Simulation summary

## Hg2MgTe3 in I-4m2, tetragonal
PBEsol results
average volume per atom: 34.1 Å^3/atom

## Al2GaInO6 in Cm, monoclinic
PBEsol results
average volume per atom: 11.0 Å^3/atom

## AgAu in P6_3/mmc, hexagonal
PBEsol results
average volume per atom: 17.0 Å^3/atom

## Lu2VAsS8 in I-4m2
PBEsol results
average volume per atom: 23.0 Å^3/atom

## Al8CoPtRh4Ru2 in I4mm, tetragonal
PET-OMat-S (machine-learned potential) results
average volume per atom: 13.4 Å^3/atom

## ε-copper(I) antimonide in Pmmn, orthorhombic
MACE-MPA-0 (machine-learned potential) results
average volume per atom: 15.0 Å^3/atom

## CuPt-ordered GaInP2
PBE results
average volume per atom: 23.6 Å^3/atom

## Al4Bi2LaO12Sc in P-42m, tetragonal
SevenNet-0+D3(BJ) (machine-learned potential) results
average volume per atom: 10.4 Å^3/atom

## Al2Ni3Ti in P-3m1, trigonal
PET-OMat-S (machine-learned potential) results
average volume per atom: 12.5 Å^3/atom

## BaFeO3 in Pm-3m, cubic
PBEsol results
average volume per atom: 11.9 Å^3/atom
expt.: BaFeO3 (R3m): volume = 13.08 Å³/atom (293 K, diffraction)

## HfO8Ti2Zr in P1, triclinic
PBEsol results
average volume per atom: 10.5 Å^3/atom

## bcc elemental sodium
LAK results
average volume per atom: 37.3 Å^3/atom
expt.: volume = 39.49 Å³/atom (293 K, diffraction)

## BaSrZn2O2S2 in Amm2
MACE-MPA-0 (machine-learned potential) results
average volume per atom: 19.2 Å^3/atom

## CdPb4Te5 in I4/m, tetragonal
r2SCAN results
average volume per atom: 33.5 Å^3/atom

## Al2AsGa2P3 in Fmm2, orthorhombic
PBE results
average volume per atom: 21.5 Å^3/atom

## NiAl3 in C2/m
EAM (force field) results
average volume per atom: 13.9 Å^3/atom

## CsK3P2O6F2 in Pmn21
r2SCAN results
average volume per atom: 17.7 Å^3/atom

## Mg4SSe3 in Pm-3m, cubic
LDA results
average volume per atom: 19.5 Å^3/atom

## CoGaMnNZn in Pmmm, orthorhombic
PET-OMat-S (machine-learned potential) results
average volume per atom: 12.1 Å^3/atom

## lutetium oxide fluoride in R-3m, rhombohedral
LDA results
average volume per atom: 11.8 Å^3/atom

## FeB-type titanium monosilicide in Pnma, orthorhombic
PBEsol results
average volume per atom: 14.5 Å^3/atom

## Ba2CaMoO6 in Fm-3m, cubic
PBEsol results
average volume per atom: 14.6 Å^3/atom
expt.: volume = 14.71 Å³/atom (diffraction)

## S4Se3Sn2TeW2 in P3m1, trigonal
rVV10 results
average volume per atom: 23.0 Å^3/atom

## antifluorite sodium monosulfide
r2SCAN results
average volume per atom: 23.1 Å^3/atom
expt.: volume = 23.39 Å³/atom (diffraction)

## Bi2MnTe4 in R-3m, rhombohedral
r2SCAN+D3(BJ) results
average volume per atom: 31.8 Å^3/atom
expt.: volume = 31.69 Å³/atom (diffraction)

## AlInN4Sc2 in Cm, monoclinic
r2SCAN+D3(BJ) results
average volume per atom: 10.8 Å^3/atom

## zirconium titanate in P2/c, monoclinic
PBE results
average volume per atom: 13.1 Å^3/atom

## AlPd4Zn in Pmn2_1, orthorhombic
PET-MAD-S 1.6 (machine-learned potential) results
average volume per atom: 14.3 Å^3/atom

## Co2Rh2Ru in I4/mmm, tetragonal
PBEsol results
average volume per atom: 12.4 Å^3/atom

## STe3Zn4 in P-43m, cubic
PBE results
average volume per atom: 27.0 Å^3/atom

## Al5As4P in Imm2, orthorhombic
PBEsol results
average volume per atom: 22.4 Å^3/atom

## CdHg5S6 in P31m
Stillinger-Weber (force field) results
average volume per atom: 25.1 Å^3/atom